DFT results

K6Si2O7 (space group P2_1/c); evGW0; calculated E_gap 7.07 eV
strontium zirconium selenide (SrZrSe3) (space group Pnma); hybrid DFT (HSE06); calculated E_gap 0.75 eV
Sr8Pa3IrF44 (strontium protactinium iridium fluoride) (space group P1); HSEsol; calculated E_gap 2.15 eV
RaMg7Zn24O32 (space group P1); r²SCANh; calculated E_gap 2.72 eV
chalcopyrite zinc germanium arsenide (space group I-42d); DFT (r2SCAN); calculated E_gap 0.56 eV; vs experiment: band gap 1.15 eV (chalcopyrite, 300 K)
RhGa15Bi8P8 (rhodium gallium bismuth phosphide) (space group C2); r²SCAN+rVV10 (remark: without spin-orbit coupling); calculated E_gap 0.00 eV
Ca3FeRhO6 (calcium iron rhodium oxide) (space group R-3c); hybrid DFT (HSE06); calculated E_gap 2.81 eV
Na2SnSe3 (sodium tin selenide) (space group P2_1/c); r²SCAN+rVV10; calculated E_gap 1.80 eV
Tm2TeS2 (space group Immm), start: r²SCAN; GW (G0W0@r²SCAN) (remark: 4f levels left out); calculated E_gap 3.07 eV
clinopyroxene magnesium metagermanate (space group C2/c); DD-r²SCANH with spin-orbit coupling; calculated E_gap 6.40 eV; vs experiment: MgGeO3 (Pbca): optical gap 5.68 eV (polycrystal, 295 K, diffuse reflectance)
ZrMo2O8 (space group C2/c); r²SCANh; calculated E_gap 4.18 eV
IrSbS (space group Pca2_1); hybrid DFT (HSE06); calculated E_gap 1.76 eV
Sr6BiAl(BO3)6 (space group R-3); hybrid DFT (HSE06); calculated E_gap 5.56 eV
Cs2Te2 (cesium telluride) (space group Pbam); hybrid DFT (HSE06); calculated E_gap 1.83 eV
skutterudite Sn3Ir2Te3; hybrid DFT (HSE06); calculated E_gap 1.14 eV
defect chalcopyrite HgAl2Te4; DFT (r2SCAN); calculated E_gap 1.53 eV
BaAg2SiS4 (space group I222); an optimally tuned hybrid with spin-orbit coupling; calculated E_gap 2.45 eV; vs experiment: BaAg2SiS4 (I-42m): band gap 2.2 eV (powder, diffuse reflectance)
SmHfF7 (samarium hafnium fluoride) (space group P2_1/c); GW (G0W0@r²SCAN) (remark: 4f levels left out); calculated E_gap 11.80 eV
CdAsP (space group I2_12_12_1); hybrid DFT (HSE06); calculated E_gap 1.15 eV
Mg18Hg17SnS36 (space group C2); r²SCANh; calculated E_gap 1.06 eV
thallium hexachlorostannate (Tl2SnCl6) (space group Fm-3m); HSE06+D3; calculated E_gap 3.88 eV
HgCdO2 (space group C2/m); DFT (r2SCAN); calculated E_gap 0.95 eV
Ga2GeSe (space group I-42d); hybrid DFT (HSE06); calculated E_gap 1.19 eV
Nb3Mo7 intermetallic (space group C2/m); DFT (r2SCAN); calculated E_gap 0.00 eV